Computed values

| Crystal | Space group | System | lab value | Method | Result |
|---|---|---|---|---|---|
| beta-N4Si3 | - | at 3 GPa | N4Si3 (P63/m) at ambient pressure: thermal conductivity = 29 W/(m K) (ceramic, hot-pressed sintered body), thermal conductivity = 69 W/(m K) (in the basal plane, 300 K); N4Si3 (β, P63/m) at ambient pressure: thermal conductivity = 180 W/(m K) (single crystal, along c, single grain within a sintered ceramic, thermoreflectance microscopy) | r²SCAN | min. optical phonon freq. at Γ (imag. as negative) 182.8 cm⁻¹; average κ_L at 300 K 191.1 W/(m K); phonon thermal conductivity perpendicular to the c-axis at 300 K 128.8 W/(m K); phonon thermal conductivity along the c-axis at 300 K 315.7 W/(m K); average lattice thermal conductivity of the isotopically pure crystal at 300 K 200.9 W/(m K) |
| ordered Sc0.375In0.375Ga0.25N | #10 | +2.4% biaxial strain in the (010) plane | - | r²SCAN | min. optical phonon freq. at Γ (imag. as negative) -94.20 cm⁻¹; mean clamped-ion dielectric constant 8.771; polarization-averaged long-wavelength refractive index 2.962 |
| Rb4TeSeS4 | Cm | - | - | r²SCAN | min. optical phonon freq. at Γ (imag. as negative) 44.98 cm⁻¹ |
| Mg2STe | Pmn21 | at 1.5 GPa | - | PET-OMat-S (machine-learned potential) | min. optical phonon freq. at Γ (imag. as negative) 42.90 cm⁻¹ |